Simulation summary

Formula; Symmetry; System; experiment; Method; Result
H4GaNF4; I4/mcm; -; -; PBE+D3(BJ); calculated band gap Eg 5.24 eV
orthorhombic Ni6Pd3Fe2Mn; Pmm2, no. 25; -; -; PBEsol; magnetic moment 1.20 μB/atom
monoclinic SnCu2S3; -; ε_biax = +2% in the (001) plane; unstrained SnCu2S3 (Cc): volume 20.06 Å³/atom (293 K, diffraction); r2SCAN; volume per atom 20.5 A^3/atom
monoclinic ordered Sc0.5In0.5N; C2/m, no. 12; +1.6% strain along [001], no Poisson relaxation; -; PBE; "average nearest-neighbor distance 2.291 Å; min. Sc–1NN distance 2.252 Å; largest Sc–ligand distance in the first coordination shell 2.348 Å"
rhombohedral ZnPt; R-3m, no. 166; -; -; r2SCAN; "crystallographic density Dx 14.78 g/cm³; average nearest-neighbor distance 2.639 Å; lattice parameter a 2.866 Å; lattice constant c 12.33 Å; mean distance between the zinc site and the 12 closest atoms 2.753 Å"
4H diamond (C); P63/mmc; -; C (Fd-3m): volume 5.67 Å³/atom (313 K, diffraction); CHGNet 0.3.0 (machine-learned potential); volume per atom 5.7 A^3/atom
rhombohedral ordered Ga0.5Al0.5Sb; R3m, no. 160; -; -; PBE0@PBE; calculated band gap Eg 1.10 eV
monoclinic ordered Sn0.5Ge0.5S0.25Se0.75; Pm, no. 6; sheared by +1.8% between the [010] and [001] axes; -; GW (G0W0@PBE); calculated minimum direct energy gap 1.187 eV